4H-AlN (P63mc) was studied in DFT (r2SCAN), where its V/N equals 10 Å³/atom.

Within DFT (r2SCAN), a random alloy of Cr0.5Fe1.5B (I4/mcm) (remark: The cell didn't keep the structure that is given, since the atoms of one kind of site moved 0.09 Å together, so its values are those of a distorted form) is found to have a V/N of 9 Å³/atom.

As measured, LuVO4 (I41/amd) has a volume of 12.80 Å³/atom (298 K, diffraction). Within DFT (r2SCAN), zircon-type LuVO4 (I41/amd) is found to have a V/N of 13 Å³/atom.

A randomly substituted solid solution of ZnxCr1−xO (x = 0.938) (P63mc, No. 186) was studied in DFT (r2SCAN), where its V/N equals 12 Å³/atom.